DFT results

BeCdS4Zn2 (space group I-42m) by PET-OMat-S (machine-learned potential) → V/N 19.8 A^3/atom
Mg5In (space group R32) by DFT (LDA) → V/N 21.3 A^3/atom
Al4P3Sb (space group Amm2) by PET-OMAD-S (machine-learned potential) → V/N 22.4 A^3/atom
Ga3NSb2 (space group Cmc21) by DFT-PBEsol → V/N 21.1 A^3/atom
As4Ba3Cu2Mg2 (space group P-3m1) by DFT-PBEsol → V/N 25.1 A^3/atom
S5Sn4 (space group I4/m), +1.2% biaxial strain in the (110) plane by PET-OMAD-S (machine-learned potential) → V/N 24.0 A^3/atom
Al3Ga2InSb6 (space group P3m1) by r²SCAN+SOC → V/N 30.2 A^3/atom
La3P2S (space group C2/m) by BEEF-vdW → V/N 27.2 A^3/atom
YSc2InN4 (space group I4/mmm), -1% uniaxial strain along [110] by PET-MAD-S 1.6 (machine-learned potential) → V/N 12.5 A^3/atom
LiScAuTl (space group F-43m) by DFT (LDA) → V/N 17.4 A^3/atom
CdHgSeTe (space group R3m) by SevenNet-l3i5+D3(BJ) (machine-learned potential) → V/N 32.0 A^3/atom
BrOSr (space group C2/m), at 6 GPa by rVV10 → V/N 20.1 A^3/atom
CaCdPH (space group P63mc) by MS-B86bl → V/N 19.6 A^3/atom
MoSSe (space group Cm) by r²SCAN+D3(BJ) → V/N 19.2 A^3/atom
InO3Sb (space group R3m), at 6 GPa by DFT-r2SCAN → V/N 14.8 A^3/atom
RbInBr6 (space group P1) by DFT-r2SCAN → V/N 40.7 A^3/atom
As2Rb2Sn (space group Ibam) by DFT-PBEsol → V/N 35.8 A^3/atom [lab value: volume = 36.15 Å³/atom (diffraction)]
In7PAs6 (space group R3m), -2% uniaxial strain along [11-20] by SevenNet-0+D3(BJ) (machine-learned potential) → V/N 27.7 A^3/atom
Cd2Hg2Se5Zn (space group Cm), -0.75% biaxial strain in the (001) plane by PET-OMAD-S (machine-learned potential) → V/N 26.9 A^3/atom
S2Sn (space group Fd-3m) by DFT (LDA) → V/N 22.3 A^3/atom
AuCa2Pt5Y4 (space group I4/mmm) by DFT-PBEsol → V/N 20.9 A^3/atom
Hf2PdAg3 (space group P4mm) by r²SCAN+D3(BJ)+SOC → V/N 17.6 A^3/atom
B2 MnNi by PET-OMat-S (machine-learned potential) → V/N 12.4 A^3/atom [lab value: volume = 13.23 Å³/atom (diffraction)]
SrZnGa2Sn (space group Imm2) by BLYP → V/N 25.5 A^3/atom